| compound | space group | system | theory | remark | result | lab value |
|---|---|---|---|---|---|---|
| CoVSi₂ | Pmmm | - | optB88-vdW | - | density of electronic states g(E) within roughly 0.2 eV on either side of the Fermi level 0.920 states/eV per atom; avg. Fermi velocity v_F 2.222 10⁵ m/s | - |
| fluorite-type CoSi2 | Fm-3m | +1.5% biaxial strain in the (001) plane | PET-OMAD-S (machine-learned potential) | without LO-TO splitting | highest Γ-point phonon frequency 344 cm-1 | - |
| 1T-HfSe2 | P-3m1 | - | GW (G0W0@PBE) | - | computed band gap 1.0 eV | band gap 1.13 eV (CdI2 type, indirect, optical absorption) |
| MgZn₃O₄ | P3m1 | -1.2% biaxial strain in the (0001) plane | PBE+D3(BJ) | - | computed E_g (direct) 1.376 eV | MgZn3O4 (alloy, P63mc): band gap 3.83 eV (film, optical absorption) |
| MgSiN₂ | R3m | on the lattice of MgGeN2 | HSEsol | - | computed band gap 2.2 eV | unstrained MgSiN2 (Pna21): band gap 5.6 eV (X-ray emission and absorption) |
| Fe₅Pd₄Pt | P4/mmm | on the lattice of Fe5Co4Pt | GGA-PBEsol | - | magnetic moment 1.6 μB per atom | - |
| BiSbTe3 | - | sheet, -1.5% biaxial strain in its plane | GGA-PBEsol | - | orientationally averaged effective hole mass (harmonic average) 0.235 m0; elastic strain energy 3.502 meV/atom; mean in-plane 2D stress (positive = tensile) -1.187 N/m | - |
| BeGeBi₂ | P3m1 | - | PBE+D3(BJ) | doubtful: it includes the strain energy of another functional's geometry | heat of formation 0.3 eV/atom | - |
| GeSn2SiO8 | Cmm2 | - | GGA-PBEsol | - | conduction-band effective mass 0.23 m0 | - |
| Be₃CoO₄ | I-42m | - | r2SCAN+rVV10 | - | elastic tensor component C33 270.3 GPa; elastic tensor component C44 144.8 GPa; maximum spin magnetic moment on a single atom 2.348 Bohr magnetons; ν (Hill average) 0.277; longitudinal acoustic velocity (polycrystalline average) 9.389 km/s; aggregate shear-wave velocity V_S 5.215 km/s | - |
| NaVO2S | P4/mmm | on the lattice of NaTaO2S | GGA-PBEsol | - | lowest zone-centre optic mode frequency (negative when imaginary) -580.6 cm-1 | - |
| ZrSi3O8 | P2/m | - | GGA-PBEsol | - | mass per unit volume 4.653 g/cm^3; mean nearest-neighbor separation 1.819 Å; length of lattice vector a 4.340 Å; length of lattice vector b 2.815 Å; unit cell dimension c 8.865 Å; interaxial angle β in the conventional cell 90.14 degrees | - |
| TiNiSi | F-43m | - | PET-MAD-S 1.6 (machine-learned potential) | without LO-TO splitting | highest Γ-point phonon frequency 359 cm-1 | - |
| Ge5Si | Imm2 | +1% biaxial strain in the (001) plane, other dimensions held | GFN1-xTB (tight binding) | doubtful: the gap is so narrow that the bands may be inverted | conduction-band effective mass 0.32 m0 | - |
| Al₃P₂As | Imm2 | - | r2SCAN meta-GGA | - | mean atomic volume 21 Å3/atom | - |
| HfRu₂IrO₈ | Pmmm | - | GGA-PBE | - | density of electronic states g(E) within roughly 0.4 eV on either side of the Fermi level 0.566 states/eV per atom | - |